Simulation summary

We ran DFT (LDA) on CuSbTe2 (space group R3m) and found that its average DOS within approximately ±0.2 eV of the Fermi level is 0.443 states/eV per atom.
We ran DFT-PBE on V3Pd20B6 (space group Fm-3m) and found that its magnetic moment per atom is 0.06 μB per atom.
When unstrained Ag2S (P21/c) is measured, the band gap is 0.92 eV (powder, diffuse reflectance spectroscopy). We ran PBE0 on Ag2S (space group Cmcm) ((100)-plane biaxial strain: +2.4%, cell clamped out of plane) and found that its calculated electronic band gap is 2.53 eV.
In experiments on AuSn (B8_1, P63/mmc) at ambient pressure, the band gap is 0 eV (a metal, no gap). We ran DFT (LDA) on δ-AuSn (space group P63/mmc) (at 4 GPa) and found that its calculated electronic band gap is 0.00 eV.
We ran DFT-PBEsol on RhCo (space group R-3m) (under uniaxial strain of -1% in the [1-100] direction) and found that its magnetic moment per atom is 1.03 μB per atom.
When Cd3SSeTe (space group P3m1) is calculated with DFT (LDA), the formation energy from the elements is -0.47 eV/atom.
We ran DFT-PBE on MgCu4Sn (space group F-43m) (+1.5% uniaxial strain along [110], other dimensions held) and found that its strain energy is 1.527 meV per atom and its applied uniaxial stress (σ > 0 for tension) is 2.415 GPa.
We ran PBE+D3(BJ) on WSeTe (space group R3m) and found that its formation energy from the elements is -0.30 eV/atom.
When 8H-SiC (space group P63mc) (under biaxial strain of +1.5% in the (0001) plane) is calculated with DFT-PBE, the out-of-plane strain normal to (0001) is -0.293 %.
Measurements on unstrained SrRuO3 (Pnma) find a band gap of 0 eV (a metal, no gap). When SrRuO3 (space group I4/mcm) (under biaxial strain of -1% in the (001) plane) is calculated with DFT-PBEsol, the calculated electronic band gap is 0.00 eV.
When CuPt-type Ga2AsSb (under uniaxial strain of -1.5% in the [0001] direction) is calculated with PET-MAD-S 1.6 (machine-learned potential), the V/N is 25.6 Å³ per atom.
When LaYO3 (space group P-3m1) is calculated with DFT-PBEsol, the unit cell dimension a is 3.777 Å, the cell length c is 11.83 Å, the density ρ is 6.266 g/cm^3, the average nearest-neighbor distance is 2.333 Å, the d_min(Y–first shell) is 2.240 Å and the longest Y–neighbour distance in the first coordination sphere is 2.247 Å.
We ran DFT-PBE on ScVPSb (space group P63mc) (shear strain of +2.25% between the [0001] and [11-20] directions) (remark: doubtful) and found that its average DOS within approximately ±0.2 eV of the Fermi level is 0.336 states/eV per atom.
We ran DFT-PBEsol on Hf2ZrTiN4 (space group Cmmm) (shear strain of +1.8% between the [001] and [010] directions) and found that its average nearest-neighbor distance is 2.197 Å, its d_min(Hf–first shell) is 2.222 Å and its longest Hf–neighbour distance in the first coordination sphere is 2.225 Å.
We ran DFT-PBE on CuCo2 (space group P-3m1) and found that its average DOS within approximately ±0.2 eV of the Fermi level is 0.681 states/eV per atom, its mean Fermi velocity ⟨v_F⟩ is 4.032 10⁵ m/s, its spin polarization ratio near the Fermi energy is -53.46 % and its maximum spin magnetic moment on a single atom is 1.680 Bohr magnetons.
We ran DFT-r2SCAN on Hf2Sn2S7Te (space group Cm) and found that its V/N is 24.7 Å³ per atom.
We ran PET-MAD-S 1.6 (machine-learned potential) on Sn2Ge3Si7 (space group Cm) (uniaxial ε_[001] = +3%, ε_⊥ = 0) and found that its strain energy is 9.729 meV per atom and its applied uniaxial stress (σ > 0 for tension) is 4.370 GPa.
When Ca2TiZrO6 (space group P4/mmm) is calculated with DFT-r2SCAN, the Voigt–Reuss–Hill shear modulus is 100.6 GPa, the Hill-averaged Young's modulus is 254.4 GPa, the second-order elastic constant C11 is 310.5 GPa, the second-order elastic constant C12 is 144.2 GPa and the second-order elastic constant C13 is 88.76 GPa.
We ran DFT (LDA) on InGaO3 (space group R-3) (shear strain of +3.38% between the [1-100] and [11-20] directions) and found that its CBM effective mass is 0.16 m_0.
When Li2N3 (space group C2/m) is calculated with PBE+D3(BJ), the average DOS within approximately ±0.2 eV of the Fermi level is 0.092 states/eV per atom.
We ran DFT-PBEsol on ZrTaSi2 (space group Pmm2) (in the unit cell of TiTaSi2) and found that its average nearest-neighbor distance is 2.578 Å and its mean distance between the zirconium site and the 12 closest atoms is 2.785 Å.
We ran DFT-PBEsol on La2PdCuSb4 (space group P-4m2) (under biaxial strain of +1.5% in the (001) plane) and found that its V/N is 24.7 Å³ per atom.
When Mo3Fe3AlGe (space group Pm) is calculated with PET-OMat-S (machine-learned potential), the V/N is 13.9 Å³ per atom.
When LaIr3Ge2 (space group P6/mmm) is calculated with MACE-MPA-0 (machine-learned potential), the V/N is 17.9 Å³ per atom.